Computed values

formula & space group & system & theory & result & observed \\
\hline
AlNi$_{2}$Y & P4/mmm, tetragonal & - & r²SCAN & crystallographic density D$_{x}$ 6.378 g/cm3; mean NN distance 2.617 Å; a 3.051 Å; cell length c 6.523 Å; mean distance between the yttrium site and the 14 closest atoms 3.006 Å & - \\
CdO & Fm-3m & -1.2% biaxial strain in the (001) plane & r²SCAN & crystallographic density D$_{x}$ 8.279 g/cm3; mean NN distance 2.325 Å; shortest O nearest-neighbour distance 2.325 Å; d$_{max}$ from O to its first coordination shell 2.383 Å; lattice strain perpendicular to the (001) planes 1.269 % & unstrained CdO (monteponite, Fm-3m): density 8.2386 g/cm³ (X-ray) \\
GeS (germanium(II) sulfide) & Pmn2$_{1}$, orthorhombic & - & rVV10 & crystallographic density D$_{x}$ 3.921 g/cm3; mean NN distance 2.524 Å; a 3.862 Å; b-axis lattice constant 4.067 Å; cell length c 5.647 Å; mean distance between the sulfur site and the 3 closest atoms 2.559 Å & GeS (amorphous): density 3.31 g/cm³ \\
ZrSc2Fe3Pt6 & C2/m & - & r²SCAN & crystallographic density D$_{x}$ 13.62 g/cm3; mean NN distance 2.776 Å; a 9.580 Å; b-axis lattice constant 5.651 Å; cell length c 6.845 Å; β (conventional cell) 91.73 degrees & - \\
CaGa$_{2}$Se$_{2}$Te$_{2}$ & Cccm, orthorhombic & - & r²SCAN & crystallographic density D$_{x}$ 4.867 g/cm3; mean NN distance 2.603 Å; a 6.557 Å; b-axis lattice constant 10.91 Å; cell length c 11.30 Å; mean distance between the calcium site and the 8 closest atoms 3.295 Å & - \\
GeIn$_{4}$O$_{14}$Si$_{3}$ & Pm, monoclinic & - & r²SCAN & crystallographic density D$_{x}$ 5.291 g/cm3; mean NN distance 1.732 Å; a 4.982 Å; b-axis lattice constant 7.705 Å; cell length c 7.302 Å; β (conventional cell) 109.8 degrees & - \\
PdCuAl2 & P4/mmm & - & r²SCAN & crystallographic density D$_{x}$ 6.834 g/cm3; mean NN distance 2.605 Å; a 4.207 Å; cell length c 3.074 Å; mean distance between the aluminum site and the 12 closest atoms 2.728 Å & - \\
AgSbSn$_{2}$ & R$\bar{3}$m, rhombohedral & - & GGA-PBEsol & crystallographic density D$_{x}$ 7.652 g/cm3; mean NN distance 2.894 Å; a 4.211 Å; cell length c 19.80 Å; mean distance between the silver site and the 6 closest atoms 2.846 Å & - \\
Li2Al2SSe3 & C2 & - & HSE & crystallographic density D$_{x}$ 3.137 g/cm3; mean NN distance 2.361 Å; a 12.02 Å; b-axis lattice constant 5.822 Å; cell length c 5.764 Å; β (conventional cell) 117.9 degrees & - \\
Al$_{2}$Ga$_{2}$Y & I4/mmm, tetragonal & - & GGA-PBEsol & crystallographic density D$_{x}$ 4.821 g/cm3; mean NN distance 2.668 Å; a 4.293 Å; cell length c 10.55 Å; mean distance between the aluminum site and the 5 closest atoms 2.546 Å & - \\
Pb3Zn2S2Se3 & R3m & - & r²SCAN & crystallographic density D$_{x}$ 6.893 g/cm3; mean NN distance 2.677 Å; a 4.039 Å; cell length c 53.88 Å; mean distance between the zinc site and the 6 closest atoms 2.806 Å & - \\
AgLaZn$_{2}$ & Fm$\bar{3}$m, cubic & - & r²SCAN & crystallographic density D$_{x}$ 7.580 g/cm3; mean NN distance 2.995 Å; a 6.916 Å; mean distance between the lanthanum site and the 8 closest atoms 2.995 Å & - \\
Ca$_{2}$OTe & P4/nmm, tetragonal & - & r²SCAN & crystallographic density D$_{x}$ 4.052 g/cm3; mean NN distance 2.502 Å; a 4.505 Å; cell length c 9.034 Å; average distance from the Ca site to its first coordination shell 2.334 Å & - \\
tetragonal bismuth(III) oxybromide & P4/nmm, tetragonal & - & GGA-PBEsol & crystallographic density D$_{x}$ 7.996 g/cm3; mean NN distance 2.602 Å; a 3.905 Å; cell length c 8.304 Å; mean distance between the bismuth site and the 4 closest atoms 2.321 Å & density 8.08 g/cm³ (288 K), a = 3.929, c = 8.115 Å (powder XRD) \\
PdPt$_{5}$Sn$_{2}$ & I4/mmm, tetragonal & - & r²SCAN & crystallographic density D$_{x}$ 16.86 g/cm3; mean NN distance 2.841 Å; a 5.682 Å; cell length c 8.048 Å; mean bond length at the Pt site for 12-fold coordination 2.842 Å; mean bond length at the Pd site for 12-fold coordination 2.842 Å & - \\
BaMgSiSn$_{2}$ & I$\bar{4}$m2, tetragonal & - & r²SCAN & crystallographic density D$_{x}$ 4.950 g/cm3; mean NN distance 3.039 Å; a 4.874 Å; cell length c 12.06 Å; mean distance between the silicon site and the 4 closest atoms 2.857 Å & - \\